compound; space group; method; result; measured
L21 SnTiRu2; -; vdW-DF2; lattice constant a 6.438 Å; -
MgCu2SiS4; No. 31; r2SCAN; "lattice constant a 7.538 Å; lattice constant b 6.399 Å; lattice constant c 6.166 Å"; a = 7.563, b = 6.448, c = 6.179 Å (single crystal, single-crystal X-ray diffraction, on the paper's own axes)
ZnAl2O4 spinel; Fd-3m; PBE; lattice constant a 8.172 Å; a = 8.085 Å (gahnite, spinel, 299 K, X-ray diffraction)
beta-AgI; No. 186; vdW-DF2; "lattice constant a 4.832 Å; lattice constant c 7.952 Å"; a = 4.58, c = 7.494 Å (wurtzite, 298 K)
Na3Sn2ClF6; R-3c; r2SCAN; "lattice constant a 5.722 Å; lattice constant c 42.993 Å"; a = 5.741, c = 43.503 Å (296 K, X-ray diffraction)
graphite (C); P63/mmc; LDA; "lattice constant a 2.445 Å; lattice constant c 6.651 Å"; a = 2.456, c = 6.706 Å (graphite)
Cu2CdSiS4; Pmn21; r2SCANh; "lattice constant a 7.614 Å; lattice constant b 6.447 Å; lattice constant c 6.238 Å"; a = 7.609, b = 6.481, c = 6.249 Å (single crystal, 296 K, single-crystal XRD, on the paper's own axes)
Tm2S3; No. 206; MS2; lattice constant a 12.449 Å; a = 12.449 Å (θ, Mn2O3 type)
double perovskite TiMgLa2O6; -; BEEF-vdW; "lattice constant a 5.603 Å; lattice constant b 5.668 Å; lattice constant c 9.719 Å; cell angle β 125.11 degrees"; a = 5.564 Å (powder XRD, on the paper's own axes)
akimotoite (MgSiO3); -; vdW-DF-cx; "lattice constant a 4.761 Å; lattice constant c 13.616 Å"; a = 4.736, c = 13.55 Å (akimotoite (ilmenite type), 298 K)
monoclinic ZnAs2; -; PBEsol; "lattice constant a 9.223 Å; lattice constant b 7.654 Å; lattice constant c 7.989 Å; cell angle β 102.53 degrees"; a = 9.287, b = 7.691, c = 8.01 Å (X-ray diffraction, on the paper's own axes)
hexagonal close-packed Re; -; B3LYP; "lattice constant a 2.783 Å; lattice constant c 4.488 Å"; a = 2.76, c = 4.458 Å (powder X-ray diffraction)
Na2IrO3; C2/m; r2SCAN+rVV10; "lattice constant a 5.454 Å; lattice constant b 9.425 Å; lattice constant c 5.509 Å; cell angle β 109.63 degrees"; a = 5.427, b = 9.395, c = 5.614 Å (monoclinic honeycomb, single crystal, x-ray diffraction, on the paper's own axes)
cubic LuH2; -; optB86b-vdW; lattice constant a 4.990 Å; a = 5.033 Å (fluorite type)
sylvanite (AuAgTe4); -; SCAN; "lattice constant a 8.930 Å; lattice constant b 4.528 Å; lattice constant c 10.181 Å; cell angle β 124.19 degrees"; b = 4.478 Å (X-ray structure refinement, on the paper's own axes)
NaVSi2O6; C2/c; rev-vdW-DF2; "lattice constant a 9.749 Å; lattice constant b 8.739 Å; lattice constant c 5.273 Å; cell angle β 106.81 degrees"; a = 9.634, b = 8.741, c = 5.296 Å (on the paper's own axes)
Mn3B4; Immm; B3LYP; "lattice constant a 2.954 Å; lattice constant b 3.102 Å; lattice constant c 13.005 Å"; a = 2.96, b = 3.032, c = 12.86 Å (diffraction, on the paper's own axes)
dwornikite (NiSO4·H2O); -; AM05; "lattice constant a 6.659 Å; lattice constant b 7.772 Å; lattice constant c 7.409 Å; cell angle β 116.28 degrees"; a = 6.829, b = 7.605, c = 7.463 Å (monoclinic kieserite type (alpha), single crystal, 293 K, C2/c setting, single-crystal XRD, on the paper's own axes)
cotunnite-type BaH2; -; AM05; "lattice constant a 6.737 Å; lattice constant b 4.128 Å; lattice constant c 7.762 Å"; a = 6.792, b = 4.168, c = 7.858 Å (diffraction, on the paper's own axes)
Mn5Si3-type Y5Si3; -; r2SCAN; "lattice constant a 8.455 Å; lattice constant c 6.399 Å"; a = 8.429, c = 6.352 Å (Mn5Si3 type)
TaCl3; No. 12; PBE+D3; "lattice constant a 6.137 Å; lattice constant b 9.805 Å; lattice constant c 6.372 Å; cell angle β 106.41 degrees"; -
Cs2AgBiCl6 double perovskite; Fm-3m; optB86b-vdW; lattice constant a 10.748 Å; a = 10.793 Å (293 K, diffraction)
Sn3Zr5; No. 193; LAK; "lattice constant a 8.635 Å; lattice constant c 5.887 Å"; a = 8.46, c = 5.78 Å (D8_8 type, single crystal, X-ray diffraction)
coloradoite (HgTe); -; r2SCAN; lattice constant a 6.568 Å; a = 6.453 Å (zincblende, 300 K)
Nb4Sr5O15; No. 165; PBE; "lattice constant a 5.708 Å; lattice constant c 23.205 Å"; a = 5.666, c = 22.968 Å (293 K, diffraction)
Al3Pt2; No. 164; r2SCAN; "lattice constant a 4.208 Å; lattice constant c 5.188 Å"; a = 4.207, c = 5.173 Å (Ni2Al3 type, powder XRD with LaB6 standard)
GaZr2; No. 140; PBEsol; "lattice constant a 6.620 Å; lattice constant c 5.397 Å"; a = 6.712, c = 5.443 Å (CuAl2 type)
CsOH; No. 36; r2SCAN+rVV10; "lattice constant a 4.281 Å; lattice constant b 11.271 Å; lattice constant c 4.432 Å"; -
cubic Cr2NiO4; -; LAK; lattice constant a 8.406 Å; a = 8.309 Å (302 K, diffraction)
TbB4; P4/mbm; PBE0; "lattice constant a 7.089 Å; lattice constant c 4.018 Å"; a = 7.118, c = 4.029 Å (tetragonal)
distorted-rutile NbO2; No. 88; r2SCANh; "lattice constant a 13.714 Å; lattice constant c 5.958 Å"; a = 13.71, c = 5.985 Å (tetragonal, superstructure cell of rutile type)
zinc-blende HgSe; No. 216; PBEsol; lattice constant a 6.136 Å; a = 6.08 Å